First-principles data

TiSi17N24 in Pm, no. 6; r2SCAN meta-GGA; ρ 3.22 g/cm^3; E_compound − E_competing phases 27 meV/atom; energy of cohesion 6.02 eV atom⁻¹
Ti4TaN5 in Immm; r2SCAN meta-GGA; net magnetic moment μ 0.0 μ_B/atom
KB5C in P4/nmm, interstitial H; r2SCAN, against HSE06's band edges; donor ionization energy ΔED from the conduction band edge 0.21 eV; acceptor ionization energy ΔEA from the valence band edge 1.45 eV; deepest defect level measured from the nearest band edge 0.21 eV; formation energy of interstitial H⁺ with the Fermi level at the valence band maximum 1.47 eV
V9Mn8Fe2 in I4/mmm, no. 139; r2SCAN meta-GGA; max. atomic moment 2.68 μ_B; magnetization 0.23 T; unsigned degree of spin polarisation at EF 2 %
Cs2Sb3As3Te in P-1, no. 2; r2SCAN+rVV10; shear modulus μ 4 GPa; modulus of elasticity in tension 12 GPa
AgGaP2S6 in C2, no. 5, gap: HSE06; Meep, on r2SCAN+rVV10 with the gap of HSE06; best focus (BF) difference between two pitches on the photomask 9.7 nm; contrast for dense lines and spaces on the mask 99.5 %
Sr2Ca5Cd2Se3S6 in P-3m1, no. 164; r2SCAN+rVV10; K0 62 GPa
Ta5W17GeSb in I4mm, no. 107; r2SCAN meta-GGA; ρ 17.30 g/cm^3; E_compound − E_competing phases 70 meV/atom; energy of cohesion 7.61 eV atom⁻¹; density of states at the Fermi level 0.41 per eV per atom
CdAs2O6 in P63/mcm; r2SCAN+rVV10; K0 158 GPa
KLiO in P6_3/mmc, no. 194; HSE06 hybrid DFT; average volume per atom 14 Å^3/atom
Na3As in P6_3/mmc, no. 194; HSE06 hybrid DFT; calculated bandgap 0.8 eV
RhAs2 in P2_1/c, no. 14, elements: metals; r2SCAN meta-GGA; lowest E_f (antisite pair) 4.30 eV
Li4Ta3NbO12 in R3, no. 146; the study of doping limits (r2SCAN, against HSE06's band edges); upper limit of the Fermi level under n-type doping, measured down from the CBM 0.63 eV; p-type pinning level E_pin − E_VBM 2.15 eV
BaSrCu2TeSeF2 in P4/nmm; HSE06 hybrid DFT; calculated min. direct gap 2.16 eV; E_compound − E_competing phases 21 meV/atom
MgIn2SnAs4 in I-4, no. 82; r2SCAN+rVV10; average volume per atom 28 Å^3/atom
NaCl-type RbI; r2SCAN+rVV10; calculated bandgap 4.4 eV; vs lab value: band gap = 6.1 eV (rocksalt)